DFT results

compound & space group & functional & remark & calculated E$_{gap}$ [eV] & expt. \\
\hline
CaPbGeO$_{5}$ & C2/c, #15 & HSE & - & 3.0 & - \\
Ra$_{2}$SrPuO$_{6}$ & P2$_{1}$/c, #14 & HSE & - & 2.8 & - \\
ZrC$_{5}$H$_{5}$Br$_{3}$ & P$\bar{1}$, #2 & HSE & - & 3.4 & - \\
Cd$_{2}$MnS$_{3}$ & Cm, #8 & HSE & - & 2.6 & - \\
ZrCo3Al2 & P4/mmm & r²SCAN & - & 0.0 & - \\
BaSr$_{2}$Al$_{2}$P$_{4}$ & C2/m, #12 & HSE & - & 1.0 & - \\
ordered BaAgAs$_{0.5}$P$_{0.5}$ & P$\bar{6}$m2, #187 & HSE & - & 0.8 & - \\
Co$_{3}$PdSe$_{8}$ & C2/m, #12 & r2SCAN+rVV10 & - & 0.0 & - \\
C$_{8}$H$_{12}$Cl$_{4}$FeN$_{6}$ & P$\bar{1}$, #2 & HSE & - & 1.8 & - \\
K$_{4}$UPu$_{3}$O$_{12}$ & Immm, #71 & HSE & - & 2.2 & - \\
C$_{4}$H$_{8}$N$_{6}$O$_{2}$ & P2$_{1}$/c, #14 & HSE & - & 5.6 & - \\
C$_{18}$H$_{14}$O$_{3}$ & P$\bar{1}$, #2 & HSE & - & 1.8 & - \\
C15H14CoN2O4 & P-1 & HSE & - & 3.1 & - \\
W$_{2}$NiB$_{2}$ & Immm, #71 & r²SCAN & - & 0.0 & - \\
Mg30CoVO32 & P4/mmm & HSE & - & 2.5 & - \\
YbZr(PO$_{4}$)$_{2}$ & C2, #5 & HSE & - & 0.5 & - \\
Cd5ZnO6 & C2/m & HSE & - & 1.0 & Cd5ZnO6 (alloy, Fm-3m): band gap = 1.09 eV (film, ARPES) \\
Sr$_{3}$Ge$_{4}$Si$_{2}$ & C2/m, #12 & r²SCAN & - & 0.0 & - \\
MgMnGe & Pnma, #62 & HSE & - & 0.0 & - \\
LiMn(AsO$_{4}$)(CO$_{3}$) & P2$_{1}$, #4 & HSE & - & 3.3 & - \\
PbMg$_{3}$Br$_{8}$ & R$\bar{3}$m, #166 & HSE & - & 4.2 & - \\
UMo$_{2}$O$_{8}$ & Pban, #50 & HSE & - & 1.2 & - \\
TlBaSeBr & R$\bar{3}$m, #166 & HSE & - & 2.5 & - \\
SrCa$_{2}$ & Pmmn, #59 & r²SCAN & - & 0.0 & - \\
Ca$_{2}$NiPtP$_{2}$ & Pmc2$_{1}$, #26 & r²SCAN & - & 0.0 & - \\
SrH$_{4}$P$_{2}$O$_{6}$ & P$\bar{1}$, #2 & HSE & - & 8.4 & - \\
C$_{5}$H$_{8}$N$_{6}$O & P$\bar{1}$, #2 & r2SCAN+rVV10 & - & 3.4 & - \\
SrZnAsCl & R-3m & HSE & - & 1.4 & - \\
ErS$_{2}$ & P4/nmm, #129 & r²SCAN & 4f levels left out & 0.0 & - \\
La2CuCoO6 & R-3 & HSE & - & 1.6 & - \\
rutile-type ZrO$_{2}$ & P4$_{2}$/mnm, #136 & HSE & - & 5.2 & ZrO2 (phase not stated): band gap = 5.6 eV (nominal reported gap) \\
SrPt$_{2}$ZnGa & I$\bar{4}$m2, #119 & r²SCAN & - & 0.0 & - \\